Computed values

- WC-type niobium(III) nitride, under uniaxial strain of +1% in the [0001] direction, other dimensions fixed: r2SCAN meta-GGA calculated band gap 0.00 eV [experiment: unstrained NbN (δ, cubic, Fm-3m): band gap 0 eV (a metal, no gap)]
- ordered Ta0.5Nb0.5N (P-3m1), +0.75% [1-100]/[0001] shear strain: GGA-PBEsol calculated band gap 0.00 eV
- Ga2TeSe (P3m1): GW (G0W0 from PBE) calculated band gap 1.06 eV [experiment: GaTe0.5Se0.5 (alloy, monoclinic, C2/m): band gap 1.8 eV (nanostructure, photoluminescence)]
- HgZn3Se2Te2 (P3m1): HSE06+D3(BJ) calculated band gap 0.41 eV
- HfO6PbSr2 (P4/mmm): HSEsol (remark: doubtful: the pseudopotential, basis or grid may have caused an error) calculated band gap 1.92 eV
- ScGe2SbTe5 (P3m1), at 4 GPa: DFT-LDA (remark: doubtful: the gap is so narrow that the bands may be crossed or inverted) calculated band gap 0.11 eV
- 4H-germanium, under biaxial strain of +2.25% in the (0001) plane: DFT-LDA calculated band gap 0.00 eV
- C5Hf2Si3 (P3m1): LDA (VWN) calculated band gap 1.14 eV